| compound | space group | case | lab value | theory | calculated Eg [eV] |
|---|---|---|---|---|---|
| Sc₅PSe₄ | I4/m, No. 87 | -0.8% uniaxial strain along [100] | - | vdW-DF-cx | 0.00 |
| AlGaS2Se | Cmc21 | +1.6% biaxial strain in the (010) plane | - | mTASK | 3.66 |
| WMn₂InB₄ | Pmmm, No. 47 | - | - | GGA-PBEsol | 0.00 |
| Al2B5N4As3 | Imm2 | on the lattice of Al2B5N4P3 | - | GGA-PBEsol | 0.00 |
| PtSeO₄ | Cmcm, No. 63 | at 7.5 GPa | - | GW (G0W0@HSE06) | 2.21 |
| Sn₃SiS₄Se₄ | P2/m, No. 10 | +0.75% biaxial strain in the (100) plane | - | vdW-DF-cx | 0.74 |
| La2Hf2O7 | P21 | on the lattice of La2Ti2O7 | La2Hf2O7 (Fd-3m): band gap 5.6 eV (film, photoconductivity) | GGA-PBEsol | 4.03 |
| BiN₂F₅ | Immm, No. 71 | - | - | GW (G0W0@r2SCAN) | 6.63 |
| Cu₂ZnSnS₄ (copper zinc tin sulphide) | Fmm2, No. 42 | - | - | HSE | 1.21 |
| MnRhNiGa | Pmmm, No. 47 | - | - | MS-B86bl | 0.00 |
| HfSe₃ (hafnium triselenide) | P2₁/m, No. 11 | -2% biaxial strain in the (001) plane | unstrained HfSe3 (ZrSe3 type, P21/m): optical gap 1.02 eV (diffuse reflectance spectroscopy) | HSE06+D3(BJ) | 0.63 |
| CoCu₂Al₄ | C2/m, No. 12 | +1% biaxial strain in the (001) plane | - | HISS | 0.00 |
| KRb₃I₄ | Cmmm, No. 65 | - | - | GGA-PBEsol | 3.79 |
| BaAuSn₃ | I4mm, No. 107 | -2% biaxial strain in the (001) plane | - | revTPSS | 0.00 |
| PbHg₄S₅ | I4/mmm, No. 139 | - | - | HSE | 0.00 |
| Cr | Im-3m | +1% biaxial strain in the (001) plane, other dimensions held | unstrained Cr (bcc, Im-3m): band gap 0 eV (a metal, no gap) | TPSS | 0.00 |
| B7NP6 | I-4m2 | - | - | HSE | 1.35 |
| Sc3ZrRu4 | C2/m | - | - | GGA-PBEsol | 0.00 |
| UCoGa5 | P4/mmm | - | band gap 0 eV (a metal, no gap) | HISS | 0.00 |
| La₃Au₂Si₄ | C2/m, No. 12 | - | - | HSE | 0.00 |
| Fe₄PtPd₃ | P4/mmm, No. 123 | - | - | vdW-DF-cx | 0.00 |
| HfTaNbWSi₂ | Ama2, No. 40 | - | - | SCAN+rVV10 | 0.00 |
| Hf₆MnAsP | P6̄, No. 174 | spins ferromagnetic | - | DFT-LDA | 0.00 |
| ScTiFe₂C | P4/mmm, No. 123 | - | - | DFT-LDA | 0.00 |
| TiOF2 | C2/c | on the lattice of VOF2 | unstrained TiOF2 (cubic, Pm-3m): band gap 2.97 eV (powder, UV-Vis diffuse reflectance) | HSE | 3.78 |
| CdRh₂Se₄ | C2/m, No. 12 | - | - | HSE | 0.57 |
| Al₅Te₆ | C2/m, No. 12 | - | - | HSE | 0.00 |
| ZrRuSi | P6̄2m, No. 189 | - | band gap 0 eV (Fe2P type, a metal, no gap) | HSE | 0.00 |
| ScGaAl₂N₄ | P1, No. 1 | - | - | GW (G0W0@HSE06) | 5.07 |
| FeRu3Al12 | Amm2 | - | - | CAM-B3LYP | 2.95 |
| Ca₅Cd₄Al | P4/mmm, No. 123 | - | - | rev-vdW-DF2 | 0.00 |
| MoTiSSe₃ | Pm, No. 6 | on the lattice of HfTiSSe3 | - | HSE | 0.00 |